| crystal | space group | case | theory | remark | atomic volume [Å³ per atom] | observed |
|---|---|---|---|---|---|---|
| magnesia (MgO) | Fm-3m | - | LAK | - | 9.3 | volume 9.33 Å³/atom (diffraction) |
| GeS2 | P63mc | - | HSE06+D3(BJ) | - | 18.7 | GeS2 (I-42d): volume 22.88 Å³/atom (diffraction) |
| Sn4AuAgNi4Pd2 | Immm | - | GGA-PBEsol | - | 17.5 | - |
| NbRbK2O4 | I-4 | - | GGA-PBEsol | - | 22.2 | - |
| lithium indium sulfide (LiInS2) | P3m1 | - | r²SCAN | - | 20.4 | LiInS2 (Pna21): volume 22.43 Å³/atom (diffraction) |
| TiAg2S3 | Cc | - | r²SCAN | - | 22.7 | - |
| BaCu2 | P6/mmm | - | HSEsol | - | 24.4 | - |
| SnSe2O6 | P21/c | ε_biax = +2.4% in the (100) plane | HSE | - | 15.8 | - |
| copper indium disulfide (CuInS2) | Pmn21 | - | GGA-PBEsol | - | 20.8 | CuInS2 (I-42d): volume 21.20 Å³/atom (diffraction) |
| Mn3MgSeSTe2 | Pm | - | DFT-LDA | not the ground state | 26.3 | - |
| Ga4BSb5 | I-4 | - | vdW-DF3-opt1 | - | 26.1 | - |
| RhTi3 | Pm-3m | - | PET-OMat-S (machine-learned potential) | - | 16.0 | - |